Compound & Symmetry & System & Functional & Remark & Result & experimental value \\
\hline
ReSTe & P$\bar{6}$m2 & - & DFT (r2SCAN) & - & density of states N(E) averaged over approximately E$_{F}$ ± 0.2 eV 0.833 states/eV per atom & - \\
FeSi-type RhSn & - & under uniaxial strain of +1% in the [110] direction, other dimensions fixed & DFT (LDA) & - & E(ε) − E(0) 1.229 meV per atom; tension-positive uniaxial stress 2.556 GPa & - \\
CoIrGeSi & Pmn2$_{1}$ & - & DFT (PBE) & doubtful: it relaxed to a cell whose proportions differ from the given one's by over 8% & E$_{form}$ -0.34 eV/atom & - \\
PdCoSi & P-62m & - & PET-OMat-S (machine-learned potential) & - & Hill shear modulus 74.13 GPa; isotropic Young's modulus in the Voigt–Reuss–Hill (VRH) scheme 196.7 GPa; C11 271.0 GPa; C12 143.4 GPa; C13 154.9 GPa; C33 255.9 GPa & - \\
SrCaNi5Zn5 & Cmm2 & -3% uniaxial strain along [100] & DFT (PBE) & - & lattice parameter along the a axis 5.160 angstrom; lattice parameter b 9.143 angstrom; c-axis length 8.034 angstrom; mass density 6.555 g/cm^3; average nearest-neighbour interatomic distance 2.581 angstrom; shortest Zn–neighbor distance in the first coordination shell 2.494 angstrom & - \\
LaAlRu & Imma & under biaxial strain of +2.25% in the (001) plane & DFT (PBE) & - & largest La–ligand distance in the first coordination shell 2.763 angstrom; ε$_{⊥}$ (normal to the (001) plane) -2.109 % & - \\
GaB5N4P2 & Amm2 & at 1.5 GPa & PBE+D3(BJ) & - & largest N–ligand distance in the first coordination shell 1.588 angstrom; relative volume change -4.414 % & - \\
TiMoTe$_{4}$ & P$\bar{6}$m2 & cell parameters taken from WMoTe$_{4}$ & r2SCAN+rVV10 & - & density of states N(E) averaged over approximately E$_{F}$ ± 0.2 eV 0.297 states/eV per atom & - \\
TaPI & P-6m2 & P-6m2 order with 5% unlike pairs & DFT (LDA) & doubtful: it includes the strain energy of another functional's geometry & total energy minus that of the P$\bar{6}$m2 configuration in which 30% of pairs are unlike -79.44 meV per atom & - \\
Hf$_{3}$NbN$_{4}$ & R$\bar{3}$m & under biaxial strain of -3% in the (0001) plane & RPBE & - & volume 11.4 Å3/atom & - \\
ordered NiSi$_{0.25}$Ge$_{0.75}$ & R3 & - & PET-OMat-S (machine-learned potential) & - & volume 12.8 Å3/atom & - \\
ordered In$_{2}$S$_{1.5}$Te$_{1.5}$ & C2/m & - & PBE+D3(BJ) & - & mass density 5.763 g/cm^3; average nearest-neighbour interatomic distance 2.683 angstrom; lattice parameter along the a axis 19.38 angstrom; lattice parameter b 3.978 angstrom; c-axis length 7.057 angstrom; interaxial angle β in the conventional cell 96.24 deg & - \\
kesterite-type copper zinc tin sulphide & - & - & DFT (PBEsol) & - & volume 19.4 Å3/atom & volume 20.02 Å³/atom (293 K, diffraction) \\
ordered Ga$_{0.4}$Al$_{0.6}$P$_{0.4}$As$_{0.6}$ & Cm & - & DFT (r2SCAN) & doubtful: it includes the strain energy of another functional's geometry & E$_{form}$ -0.59 eV/atom & - \\
TiNi$_{2}$In & Fm$\bar{3}$m & under biaxial strain of +0.75% in the (001) plane & optB86b-vdW & - & calculated VBM–CBM gap 0.00 eV & - \\
L12 PdCu3 & Pm-3m & - & DFT (r2SCAN) & - & lowest zone-center optical phonon frequency (negative if imaginary) 147.1 1/cm & - \\
LuTaO$_{4}$ (lutetium orthotantalate) & P$\bar{4}$m2 & P = 6 GPa & DFT (PBEsol) & - & lattice parameter along the a axis 3.502 angstrom; mass density 11.03 g/cm^3; average nearest-neighbour interatomic distance 2.064 angstrom; shortest O–neighbor distance in the first coordination shell 2.011 angstrom; largest O–ligand distance in the first coordination shell 2.508 angstrom; relative volume change -2.799 % & LuTaO4 (phase not stated) at ambient pressure: density 9.75 g/cm³ \\
NbWMoSi$_{6}$ & Fmm2 & - & revTPSS & - & density of states N(E) averaged over approximately E$_{F}$ ± 0.2 eV 0.281 states/eV per atom & - \\
ZrW$_{3}$C$_{4}$ & R$\bar{3}$m & cell parameters taken from ZrNb$_{3}$C$_{4}$ & vdW-DF & - & density of states N(E) averaged over approximately E$_{F}$ ± 0.2 eV 0.509 states/eV per atom & - \\
cubic tin monophosphide & - & uniaxial [001] strain of +1.5% & DFT (PBEsol) & without LO-TO splitting & ω$_{max}$(Γ) 149 1/cm & - \\
Pb$_{2}$ZrNbO$_{6}$ & P4/mmm & uniaxial [110] strain of +3% & WC & - & density of states N(E) averaged over approximately E$_{F}$ ± 0.2 eV 0.334 states/eV per atom; tension-positive uniaxial stress 4.210 GPa & - \\
LaPt & Cmcm & - & PET-MAD-S 1.6 (machine-learned potential) & - & volume 25.1 Å3/atom & - \\
HgAl2S4 & Fd-3m & - & DFT (PBE) & doubtful & orientationally averaged electronic relative permittivity ε$_{r}$,∞ 7.734; n$_{∞}$ (orientational average) 2.781 & - \\
RuO$_{2}$ (ruthenia) & P4$_{2}$/mnm & - & r2SCAN+rVV10 & - & volume 10.4 Å3/atom & volume 10.46 Å³/atom (diffraction) \\
LuSi2NbO8 & I-4m2 & -3% biaxial strain in the (001) plane & DFT (LDA) & - & calculated lowest direct bandgap 2.985 eV & - \\
CdSnPBi & R3m & - & DFT (PBEsol) & - & lowest zone-center optical phonon frequency (negative if imaginary) 35.20 1/cm & - \\
Ga$_{3}$Al$_{3}$P$_{5}$As & Pmm2 & uniaxial [100] strain of -0.5% & DFT (PBE) & - & largest Al–ligand distance in the first coordination shell 2.463 angstrom; average Poisson strain 0.112 % & - \\
SrAgPO4 & Cmcm & - & DFT (PBEsol) & - & mass density 4.959 g/cm^3; average nearest-neighbour interatomic distance 1.792 angstrom; lattice parameter along the a axis 5.906 angstrom; lattice parameter b 9.409 angstrom; c-axis length 7.002 angstrom; mean distance between the strontium site and the 6 closest atoms 2.475 angstrom & - \\
cubic perovskite europium(II) titanate & - & - & WC & doubtful & density of states N(E) averaged over approximately E$_{F}$ ± 0.2 eV 0.224 states/eV per atom; degree of spin polarisation around E$_{F}$ 65.01 % & - \\
ordered SnS$_{1.5}$Se$_{0.5}$ & Cm & - & MACE-MPA-0+D3(BJ) (machine-learned potential) & - & volume 23.0 Å3/atom & - \\
CrMn$_{3}$O$_{8}$ & C2/m & - & optB88-vdW & doubtful: it includes the strain energy of another functional's geometry & E$_{form}$ -2.16 eV/atom & - \\
Ta$_{5}$C$_{2}$N$_{3}$ & R$\bar{3}$m & - & DFT (r2SCAN) & doubtful: it includes the strain energy of another functional's geometry & E$_{form}$ -0.88 eV/atom & - \\